First-principles data

Fe6AlGe2 in P-62m by MACE-MPA-0 (machine-learned potential) (remark: without LO-TO splitting) → highest zone-center phonon 355 cm-1
FeCoAl2 in P4/mmm by PBEsol (remark: without LO-TO splitting) → highest zone-center phonon 382 cm-1
TaTiPt10 in C2/m by EAM (force field) (remark: without LO-TO splitting) → highest zone-center phonon 238 cm-1
K2NbVS4 in P-6m2 by PBEsol (remark: without LO-TO splitting) → highest zone-center phonon 434 cm-1
Cu4GeSb3 in Pm-3m by r2SCAN (remark: without LO-TO splitting) → highest zone-center phonon 184 cm-1
Ag4CuAl5 in P4/mmm by MACE-MPA-0 (machine-learned potential) (remark: without LO-TO splitting) → highest zone-center phonon 228 cm-1
ZrNbPt12Sb2 in I4/mmm by PBEsol (remark: without LO-TO splitting) → highest zone-center phonon 201 cm-1
ordered Hf0.5Zr0.25Ti0.25N in Pmmm by HSE12s (remark: without LO-TO splitting) → highest zone-center phonon 594 cm-1
C6H6N2O2Te in P-1, at 1 GPa by rVV10 (remark: without LO-TO splitting) → highest zone-center phonon 3330 cm-1
La3Cu2Li4 in C2/m by PBEsol (remark: without LO-TO splitting) → highest zone-center phonon 340 cm-1
Ti5Pt4Al in P4/mmm by MACE-MPA-0 (machine-learned potential) (remark: without LO-TO splitting) → highest zone-center phonon 313 cm-1
tetragonal CaTiO3 in I4/mcm, +0.75% uniaxial strain along [110] by PBEsol (remark: without LO-TO splitting) → highest zone-center phonon 826 cm-1
HfAu2 in I4/mmm, at 6 GPa by r2SCAN (remark: without LO-TO splitting) → highest zone-center phonon 156 cm-1
Ti4CdAg in Pmmn by r2SCAN (remark: without LO-TO splitting) → highest zone-center phonon 282 cm-1
TaFe6Al in P4/mmm by PET-OMat-S (machine-learned potential) (remark: without LO-TO splitting) → highest zone-center phonon 350 cm-1
ScAuAg in I4mm by LDA (remark: without LO-TO splitting) → highest zone-center phonon 236 cm-1
YNiMn in Pmma by MACE-MPA-0 (machine-learned potential) (remark: doubtful: it relaxed to a cell whose proportions differ from the given one's by over 8%; without LO-TO splitting) → highest zone-center phonon 229 cm-1
ZnTiF6 in P-31c by LDA (remark: without LO-TO splitting) → highest zone-center phonon 748 cm-1
In3GaTe2S2 in F222 by MACE-MPA-0 (machine-learned potential) (remark: without LO-TO splitting) → highest zone-center phonon 310 cm-1
SrHfN2O8 in P-3 by PBEsol (remark: without LO-TO splitting) → highest zone-center phonon 1132 cm-1
ordered NbMo0.5W0.5S4 in Pmm2 by rVV10 (remark: without LO-TO splitting) → highest zone-center phonon 397 cm-1
B1 InN by LDA (remark: without LO-TO splitting) → highest zone-center phonon 285 cm-1 [measured: InN (F-43m): highest zone-centre phonon = 457 cm⁻¹ (film, Raman scattering)]
Nb5Rh in C2/m by MACE-MPA-0 (machine-learned potential) (remark: without LO-TO splitting) → highest zone-center phonon 223 cm-1
U2Zr in P6/mmm by r2SCAN (remark: without LO-TO splitting) → highest zone-center phonon 181 cm-1
C5H5NO3 in Pnma, at 2 GPa by rVV10 (remark: without LO-TO splitting) → highest zone-center phonon 3145 cm-1
LaZnAl2Ga in I4mm by PET-OMAD-S (machine-learned potential) (remark: without LO-TO splitting) → highest zone-center phonon 268 cm-1
Pb2SiTeSe3 in P2_1/m by PET-MAD-S 1.6 (machine-learned potential) (remark: without LO-TO splitting) → highest zone-center phonon 426 cm-1
Zr2V4TaMoGe4 in I4mm by PBEsol (remark: without LO-TO splitting) → highest zone-center phonon 320 cm-1
InNi4 in Immm by MACE-MPA-0 (machine-learned potential) (remark: doubtful: it relaxed to a cell whose proportions differ from the given one's by over 8%; without LO-TO splitting) → highest zone-center phonon 227 cm-1
NiAg in Pmma by r2SCAN (remark: doubtful; without LO-TO splitting) → highest zone-center phonon 216 cm-1
NbIrCoAl in P4_2/mmc by PET-OMat-S (machine-learned potential) (remark: without LO-TO splitting) → highest zone-center phonon 329 cm-1
ZrB2C in R-3m, on the lattice of UB2C by MACE-MPA-0 (machine-learned potential) (remark: without LO-TO splitting) → highest zone-center phonon 1268 cm-1